Crystal; Symmetry; System; Functional; Remark; Result; observed
Cd1 Cl6 Cr1 Tl1; P312, #149; -; r²SCAN; -; "calculated largest spacing between adjacent energy levels near the Fermi level 2.474 eV; calculated energy of the lowest unoccupied state relative to the highest occupied state 2.474 eV"; -
Ga2 In5 P7; R3m, #160; Sn_{Ga} defect (site 1 of 2), on 1 of 6 sublattice sites; HSE06; -; "calculated largest spacing between adjacent energy levels near the Fermi level 0.567 eV; calculated energy of the lowest unoccupied state relative to the highest occupied state 0.000 eV"; -
Br4 I2 Rb2 Te1; I4/m, #87; neutral V_{I} defect, 36 atoms/cell; HSE06; -; "calculated largest spacing between adjacent energy levels near the Fermi level 1.360 eV; calculated energy of the lowest unoccupied state relative to the highest occupied state 1.360 eV; total magnetic moment per cell 1 μ_B; largest local magnetic moment (spin contribution) 0.344 μ_B"; -
CuAlSnSe4; I-4; -; TM; -; "calculated largest spacing between adjacent energy levels near the Fermi level 0.969 eV; calculated energy of the lowest unoccupied state relative to the highest occupied state 0.969 eV"; CuAlSnSe4 (tetragonal): band gap 1.9 eV
Ba6 Ni5 O15; R32, #155; -; HSE06; -; "calculated largest spacing between adjacent energy levels near the Fermi level 2.418 eV; calculated energy of the lowest unoccupied state relative to the highest occupied state 2.418 eV; largest local magnetic moment (spin contribution) 1.700 μ_B"; -
MnSbS2Cl; Pnma; Te substituting for S (5-fold site), 1 in 16; r²SCAN+rVV10; not the ground state; "calculated largest spacing between adjacent energy levels near the Fermi level 1.237 eV; calculated energy of the lowest unoccupied state relative to the highest occupied state 1.237 eV"; -
Si; P21/m; Ga substituting for Si (site 6 of 9), 1 in 36; HSE06; -; "calculated largest spacing between adjacent energy levels near the Fermi level 1.137 eV; calculated energy of the lowest unoccupied state relative to the highest occupied state 0.000 eV"; undoped Si (diamond structure, Fd-3m): band gap 1.1 eV (0 K)
lithium tantalate (LiTaO3); P-1, #2; F_{O} defect (site 2 of 3), on 1 of 18 sublattice sites; HSE06; -; "calculated largest spacing between adjacent energy levels near the Fermi level 4.216 eV; calculated energy of the lowest unoccupied state relative to the highest occupied state 1.452 eV; total magnetic moment per cell 1 μ_B; largest local magnetic moment (spin contribution) 0.212 μ_B"; undoped LiTaO3 (R3c): optical gap 4.64 eV (single crystal, optical absorption)
Br3 Li1 Pb1; P2_1/m, #11; Na_{Li} defect, on 1 of 6 sublattice sites; DD-RSH-CAM; -; "calculated largest spacing between adjacent energy levels near the Fermi level 4.987 eV; calculated energy of the lowest unoccupied state relative to the highest occupied state 4.987 eV"; -
Ag2 Ra1 S4 Sn1; I222, #23; -; r²SCANh; -; "calculated largest spacing between adjacent energy levels near the Fermi level 1.525 eV; calculated energy of the lowest unoccupied state relative to the highest occupied state 1.525 eV"; -
aluminum niobate (AlNbO4); P2/c, #13; -; GGA-PBEsol; -; "calculated largest spacing between adjacent energy levels near the Fermi level 3.235 eV; calculated energy of the lowest unoccupied state relative to the highest occupied state 3.235 eV"; -
thallium tetrafluoroaluminate (TlAlF4); C2/c, #15; neutral V_{F} defect (2-fold site), 24 atoms/cell; HISS; -; "calculated largest spacing between adjacent energy levels near the Fermi level 3.587 eV; calculated energy of the lowest unoccupied state relative to the highest occupied state 1.113 eV; total magnetic moment per cell 1 μ_B; largest local magnetic moment (spin contribution) 0.033 μ_B"; -
In2Al3P5; C2; Ge substituting for In, 1 in 6; HSE06; -; "calculated largest spacing between adjacent energy levels near the Fermi level 1.783 eV; calculated energy of the lowest unoccupied state relative to the highest occupied state 0.356 eV; total magnetic moment per cell 1 μ_B; largest local magnetic moment (spin contribution) 0.143 μ_B"; -
orthorhombic antiperovskite Sr3SiO; -; P_{O} defect, 25% P doping; r²SCAN; doubtful: the moment doesn't fit the electron count, so bands are partly filled on this k-mesh; "calculated largest spacing between adjacent energy levels near the Fermi level 0.869 eV; calculated energy of the lowest unoccupied state relative to the highest occupied state 0.000 eV"; undoped Sr3SiO (Pnma): band gap 0.84 eV (powder, diffuse reflectance)
BeCd4Te5; Cm; S substituting for Te (next to 1 Be), 1 in 15; BEEF-vdW; -; "calculated largest spacing between adjacent energy levels near the Fermi level 0.903 eV; calculated energy of the lowest unoccupied state relative to the highest occupied state 0.903 eV"; -
C6 Mn2 N6 Ru1; P-31m, #162; neutral V_{N} defect, 30 atoms/cell; GW (G₀W₀@HSE06); doubtful; "calculated largest spacing between adjacent energy levels near the Fermi level 3.408 eV; calculated energy of the lowest unoccupied state relative to the highest occupied state 3.408 eV"; -